According to r2SCAN0, In<sub>6</sub>GaSb<sub>7</sub> (space group R3, #146) has a theoretical smallest direct gap of 1.109 eV.
According to HSE, Cu<sub>2</sub>HgSnS<sub>3</sub>Te (space group Cm, #8) (remark: doubtful) has a theoretical smallest direct gap of 0.530 eV.
At the HSE level, YAgO2 (space group P63/mmc) shows a theoretical smallest direct gap of 4.364 eV, an arithmetic mean of the Voigt and Reuss shear moduli of 33.33 GPa, a Young's modulus (Voigt–Reuss–Hill average) of 91.03 GPa, a single-crystal elastic constant C11 of 181.3 GPa, a single-crystal elastic constant C12 of 60.06 GPa and a single-crystal elastic constant C13 of 72.67 GPa.
At the DFT-LDA level, Zn5SeTe4 (space group Cm) (+2% uniaxial strain along [001]) shows a theoretical smallest direct gap of 0.769 eV.
At the DD-RSH-CAM level, PdSnSe3 (space group C2/m) shows a theoretical smallest direct gap of 1.811 eV.
According to B1WC, Rb<sub>2</sub>Se<sub>5</sub> (space group C2/m, #12) has a theoretical smallest direct gap of 1.896 eV.
At the TASK level, Ga<sub>2</sub>SeTe<sub>2</sub> (space group Imm2, #44) shows a theoretical smallest direct gap of 2.172 eV. In the lab, Ga2SeTe2 (defect zincblende with ordered vacancy planes, F-43m) shows a band gap of 1.22 eV (optical transmission and reflectance).
According to DD-RSH-CAM, PN2Br5 (space group P1) has a theoretical smallest direct gap of 3.616 eV.
According to HSE, SnGa<sub>4</sub>S<sub>7</sub> (space group Pc, #7) (under biaxial strain of +2% in the (001) plane, other dimensions fixed) has a theoretical smallest direct gap of 3.205 eV. When unstrained SnGa4S7 (Pc) is measured, the band gap is 3.1 eV.
According to HSE, SrO2 (space group Pnma) (at 10 GPa) has a theoretical smallest direct gap of 6.223 eV.
At the HSE level, wurtzite BeO (space group P63mc) (+1.8% shear strain between [11-20] and [1-100]) shows a theoretical smallest direct gap of 9.618 eV, a strain energy per atom of 1.162 meV/atom and a σ<sub>shear</sub> of 3.023 GPa. In the lab, unstrained BeO (wurtzite, P63mc) shows a band gap of 10.6 eV.
According to B3LYP, AgTaO<sub>3</sub> (space group Pm-3m, #221) has a theoretical smallest direct gap of 4.063 eV, an arithmetic mean of the Voigt and Reuss shear moduli of 101.0 GPa, a Young's modulus (Voigt–Reuss–Hill average) of 261.7 GPa, a single-crystal elastic constant C11 of 429.8 GPa, a single-crystal elastic constant C12 of 105.6 GPa and a single-crystal elastic constant C44 of 72.85 GPa.
According to HSE, Al<sub>8</sub>N<sub>2</sub>AsP<sub>3</sub>Sb<sub>2</sub> (space group C2, #5) (using the Ga<sub>8</sub>N<sub>2</sub>AsP<sub>3</sub>Sb<sub>2</sub> cell parameters) has a theoretical smallest direct gap of 1.587 eV and a median ħω of optical transitions of 4.978 eV.
At the HSE level, InGa<sub>3</sub>P<sub>2</sub>As<sub>2</sub> (space group P3m1, #156) shows a theoretical smallest direct gap of 1.373 eV.
According to DD-r2SCANH, SnO<sub>2</sub> (space group Fd-3m, #227) (uniaxial strain ∥ [110]: -3.6%, transverse dimensions constant) has a theoretical smallest direct gap of 5.236 eV. Experimentally, SnO2 (P42/mnm) has a band gap of 3.6 eV (n-type).
At the GGA-PBEsol level, Ga<sub>2</sub>Si<sub>2</sub>O<sub>7</sub> (space group C2/m, #12) (-3.6% strain applied along the [001] axis) shows a theoretical smallest direct gap of 3.626 eV.